First-principles data

With DFT-PBEsol, we obtain for orthorhombic Pb4CdS2Se3 in Imm2 (constrained to the CdHg4S2Se3 lattice) a lowest zone-center optical phonon frequency (negative if imaginary) of -100.8 cm-1.
With hybrid DFT (HSE06), we obtain for hexagonal CdTa2C in P63/mmc (remark: without LO-TO splitting) a highest-frequency Γ mode without LO–TO splitting of 708 cm-1.
With DFT-PBEsol, we obtain for orthorhombic BiScOS2 in Ima2 (remark: without LO-TO splitting) a highest-frequency Γ mode without LO–TO splitting of 554 cm-1.
Calculations on trigonal Zr2S3Se in P3m1 (constrained to the Mo2S3Se lattice) with TASK yield a computed electronic band gap of 0.00 eV.
With DFT (r2SCAN), we obtain for tetragonal Ca2SrBaSb2O in I4mm an average electron effective mass of 0.21 m_e.
With DFT-PBEsol, we obtain for tetragonal Ta4C in I41/amd a B_0 of 244 GPa.
Calculations on tetragonal Co2MnMg in P4/mmm (under biaxial strain of -0.75% in the (001) plane) with hybrid DFT (HSE06) (remark: doubtful: it relaxed to a cell whose proportions differ from the given one's by over 8%) yield a mean atomic volume of 15.3 A^3/atom.
Calculations on tetragonal Ca2NaPO in P4/mmm with WC yield a mean atomic volume of 18.6 A^3/atom.
Calculations on orthorhombic Cd2SSe in Pmm2 with DFT-PBEsol (remark: without LO-TO splitting) yield a highest-frequency Γ mode without LO–TO splitting of 275 cm-1.
With DFT (r2SCAN), we obtain for cubic Cu4PtAg in F-43m an average DOS within approximately ±0.2 eV of the Fermi level of 0.375 states/eV per atom, a direction-averaged Drude plasma frequency of 5.985 eV and an orientationally averaged ρλ figure of merit of 10.18 10⁻¹⁶ Ω m².
With WC, we obtain for Zr2Pt2SnSi in R3m (remark: doubtful: it includes the strain energy of another functional's geometry) a formation energy from the elements of -1.02 eV/atom.
Calculations on hexagonal VYB4 in P6/mmm with MS-B86bl yield an average DOS within approximately ±0.2 eV of the Fermi level of 0.208 states/eV per atom.
With SevenNet-0 (machine-learned potential), we obtain for WVGe2Si2 in Cm a Voigt–Reuss–Hill shear modulus of 60.75 GPa, a Young's modulus E in the Hill approximation of 163.7 GPa, a Poisson's ratio (Hill) of 0.347, a longitudinal sound speed in the polycrystalline material of 5.513 km s⁻¹, a transverse sound velocity v_t of the polycrystalline aggregate of 2.668 km s⁻¹ and a θ_D from the mean sound velocity of 369.1 K.
Calculations on rhombohedral Cd5Mg2STe6 in R3m with PET-MAD-S 1.6 (machine-learned potential) yield a mean atomic volume of 33.2 A^3/atom.
Calculations on Sn2ZrS4Se2 in P3m1 with MACE-MPA-0+D3(BJ) (machine-learned potential) yield a mean atomic volume of 23.1 A^3/atom.
Calculations on monoclinic Ga2Ag2STe3 in C2 with DFT-PBEsol yield a mean atomic volume of 27.3 A^3/atom.
Calculations on tetragonal Ru2W2V3Ta5 in I4mm with r²SCAN+SOC yield a mean atomic volume of 15.7 A^3/atom.
With DFT (r2SCAN), we obtain for orthorhombic Ni5Ge in Cmmm an average DOS within approximately ±0.2 eV of the Fermi level of 0.828 states/eV per atom, a DOS spin polarization near E_F of -56.43 % and a maximum atom-resolved spin moment of 0.503 Bohr magnetons.
Calculations on orthorhombic Pt2CaSrGe6 in Amm2 (constrained to the BaSrPt2Ge6 lattice) with DFT-PBEsol yield an average DOS within approximately ±0.2 eV of the Fermi level of 0.321 states/eV per atom.
Calculations on tetragonal SnCaSe2 in P4/mmm with HISS yield a mean atomic volume of 26.7 A^3/atom.
Calculations on 3R-InCuO2 (uniaxial [11-20] strain of -0.75%) with HISS yield a lowest zone-center optical phonon frequency (negative if imaginary) of 128.5 cm-1.
Calculations on hexagonal GaFe3Si2 in P6/mmm (under biaxial strain of +1.6% in the (0001) plane) with TM yield a computed electronic band gap of 0.00 eV.
With PET-OMAD-S (machine-learned potential), we obtain for tetragonal In2PAs in P-4m2 a Voigt–Reuss–Hill shear modulus of 27.65 GPa, a Young's modulus E in the Hill approximation of 71.62 GPa, an elastic stiffness c11 of 102.1 GPa, an elastic stiffness c12 of 26.18 GPa, an elastic stiffness c13 of 46.44 GPa and an elastic stiffness c33 of 81.72 GPa.
With vdW-DF3-opt2, we obtain for rhombohedral AgPd2B in R3m an average DOS within approximately ±0.2 eV of the Fermi level of 0.241 states/eV per atom and a Fermi-surface average of v_F of 7.548 10⁵ m/s.
Calculations on rhombohedral SnPb4STe4 in R-3m (under biaxial strain of +2% in the (10-10) plane, other dimensions fixed) with DFT-PBEsol yield a total energy per atom referenced to zero strain of 8.334 meV per atom and a half-trace of the in-plane stress tensor (compression negative) of 2.034 GPa.
With DFT-PBEsol, we obtain for ScBiO3 in R-3 a mean atomic volume of 13.6 A^3/atom. Experiment gives ScBiO3 (C2) a volume of 13.73 Å³/atom (diffraction).
Calculations on Ni5Cu in P4/mmm with optB88-vdW yield a total magnetic moment per atom of 0.44 μ_B/atom.
With vdW-DF-cx, we obtain for rhombohedral Bi2BaNa4 in R-3m a lowest zone-center optical phonon frequency (negative if imaginary) of 45.83 cm-1.
With optPBE-vdW, we obtain for orthorhombic ZnSnSe2 in Pmmn (remark: doubtful) an extinction coefficient at 589 nm of 2.342.
With hybrid DFT (HSE06), we obtain for triclinic Zn2HgCdSe3Te in P1 a largest normal-mode wavenumber at the simulation cell's Brillouin-zone center of 205.3 cm-1 and an energy of mixing ΔE_mix (reference states: Cd2Zn2Se3Te and Hg2Zn2Se3Te, both in space group C2) of 0.237 meV per atom.
With rVV10, we obtain for trigonal Sr2SeI2 in P-3m1 an average electron effective mass of 0.53 m_e.
With DFT (r2SCAN), we obtain for orthorhombic Al4P3Sb in Amm2 a mean atomic volume of 22.5 A^3/atom.